Computed values

DFT-r2SCAN run on CaSeO3 (P21/c) finished: bulk elastic modulus = 62 GPa
r2SCAN+U run on MoNaO2 (R-3m) finished: bulk elastic modulus = 108 GPa
r2SCAN+U run on periclase (magnesium oxide) finished: bulk elastic modulus = 167 GPa [experimental value: bulk modulus 160 GPa (NaCl-type cubic, powder, 300 K, synchrotron XRD in diamond-anvil cell)]
r2SCAN+U run on iron orthosilicate olivine finished: bulk elastic modulus = 138 GPa [experimental value: bulk modulus 136.7 GPa (298 K, isothermal)]
DFT-r2SCAN run on MgY6Si2S14 (P3) finished: bulk elastic modulus = 72 GPa
DFT-r2SCAN run on Mg2Ge2As3P (C2) finished: bulk elastic modulus = 62 GPa
DFT-r2SCAN run on Na2UO4 (sodium monouranate) (Pbca) finished: bulk elastic modulus = 59 GPa
r2SCAN+U run on CoZnBaF7 (P21/c) finished: bulk elastic modulus = 68 GPa
DFT-r2SCAN run on Zr2TiC2 (C2/m) finished: bulk elastic modulus = 163 GPa
DFT-r2SCAN run on Sr3As4 (Fdd2) finished: bulk elastic modulus = 41 GPa
DFT-r2SCAN run on K2Sn2O3 (I213) finished: bulk elastic modulus = 27 GPa
DFT-r2SCAN run on Be15Cu2Ti2 (R-3m) finished: bulk elastic modulus = 136 GPa
r2SCAN+U+rVV10 run on antipovite (Cu5O10P2) finished: bulk elastic modulus = 96 GPa
DFT-r2SCAN run on Os3Ta (Pm-3m) finished: bulk elastic modulus = 358 GPa
r2SCAN+rVV10 run on rock-salt calcium telluride (Fm-3m) finished: bulk elastic modulus = 42 GPa [experimental value: bulk modulus 41.8 GPa (rocksalt)]
DFT-r2SCAN run on Cd4Te2SeS (I-4) finished: bulk elastic modulus = 47 GPa